According to HSE, SrAgBi (I41md, No. 109) (at 4 GPa) has a calculated E_gap of 0.00 eV.

In the lab, unstrained Ag3PS4 (Pmn21) shows an optical gap of 2.43 eV (at room temperature, by diffuse reflectance). According to evGW0@r2SCAN, silver thiophosphate (Pmn21, No. 31) (+1% biaxial strain in the (100) plane) has a calculated E_gap of 2.13 eV.

At the PBEsol+D3(BJ) level, aluminum monotelluride (R-3m, No. 166) (started as C2/m) shows a calculated E_gap of 0.90 eV.

At the HISS level, zinc hexafluorozirconate (R-3, No. 148) shows a calculated E_gap of 9.89 eV.